Computed values

Ba8AgZn7(CO3)8F16 [P-6] by r2SCAN → volume per atom 13 Å³ per atom
CaMg8Pd4 [I4/mmm] by r2SCAN → volume per atom 19 Å³ per atom
Ga3SiCN3 [Pmn21] by r2SCAN+rVV10 → volume per atom 11 Å³ per atom
In7VSe20 [P1] by r2SCAN+rVV10 → volume per atom 28 Å³ per atom
beta1-Mg3In by r2SCAN+rVV10 → volume per atom 22 Å³ per atom
Li2ZrI6 [P-31m] by r2SCAN+rVV10 → volume per atom 34 Å³ per atom
eta-Mo3Co3N by PBEsol → volume per atom 11 Å³ per atom
Cu2GeTeS2 [Cc] by HSE06 → volume per atom 21 Å³ per atom
LiRh2Sb [Fm-3m] by r2SCAN → volume per atom 14 Å³ per atom
PmBi2 [Pnma] by r2SCAN → volume per atom 32 Å³ per atom
CrHf2O6 [P-1] by r2SCAN+U → volume per atom 11 Å³ per atom
PdGa8Ge3Br32 [C2/m] by HSE06+D3 → volume per atom 31 Å³ per atom
KLiCdO2 [C2/m] by r2SCAN → volume per atom 15 Å³ per atom
Mg4HgSe5 [P3m1] by r2SCAN+rVV10 → volume per atom 27 Å³ per atom
Ba3SrMg2Si4O14 [Cm] by r2SCAN+rVV10 → volume per atom 15 Å³ per atom
Cu3Pb [P63/mmc] by r2SCAN → volume per atom 15 Å³ per atom
cubic BaTiO3 [Pm-3m] by r2SCAN+U+rVV10 → volume per atom 13 Å³ per atom; vs lab value: volume 12.89 Å³/atom (diffraction)
Ag2MoO4 [Fd-3m] by r2SCAN+rVV10 → volume per atom 14 Å³ per atom; vs lab value: volume 14.45 Å³/atom (298 K, diffraction)
Ca2NCl [R-3m] by r2SCAN+rVV10 → volume per atom 19 Å³ per atom
TbInGe2O7 [C2] by r2SCAN → volume per atom 13 Å³ per atom
Ni2ZnGe2 [P-3m1] by r2SCAN → volume per atom 14 Å³ per atom
Ba3ZnO4 [Pnma] by r2SCAN → volume per atom 18 Å³ per atom
TaMn3 [P3m1] by r2SCAN+rVV10 → volume per atom 14 Å³ per atom
Ti4GaC2 [Cmcm] by r2SCAN → volume per atom 13 Å³ per atom
NiAuIn2 [Fm-3m] by r2SCAN → volume per atom 18 Å³ per atom
Cu2BeSnTe4 [I-4] by HSE06+D3 → volume per atom 26 Å³ per atom
La24LuIn7O48 [Cm] by r2SCANh → volume per atom 16 Å³ per atom
Sc3GaO6 [Ia-3] by HSE06 → volume per atom 11 Å³ per atom
LaCu3Se3 [P-31m] by r2SCAN → volume per atom 21 Å³ per atom
Cu2S [P43212] by HSE06 → volume per atom 15 Å³ per atom; vs lab value: volume 15.02 Å³/atom (diffraction)
PbSi4Te4Se [R3m] by vdW-DF-cx → volume per atom 25 Å³ per atom
Zn8GaTi7F48 [R-3] by r2SCAN0 → volume per atom 13 Å³ per atom